Simulation summary

compound, space group, measured, method, cell volume per atom [Å3/atom]
YMg7, P-6m2, -, r²SCAN, 24.3
BiInSe2, C2, -, r²SCAN, 32.8
CsSbP2O7, C2, -, r²SCAN, 17.6
K2Cd2(SO4)3, P213, K2Cd2(SO4)3 (P212121): volume = 14.04 Å³/atom (diffraction), HSE06, 14.8
Gd3W2P3N12, Ia-3d, -, r²SCAN, 11.2
SrAc2O4, I-42d, -, r²SCAN, 16.7
Hg3Cd5As4Br4, P2/m, -, r2SCAN+rVV10, 28.9
silver bismuth sulphide, P3121, AgBiS2 (P-3m1): volume = 22.79 Å³/atom (diffraction), r²SCAN, 23.3
LiCuAl4, P4/mmm, -, r²SCAN, 15.3
Ta3V5O20, P1, -, r2SCAN+U, 15.8
CsI2Cl5, P-1, -, r2SCAN+rVV10, 33.0
Mg2HfN2, P-3m1, -, r2SCAN+rVV10, 13.3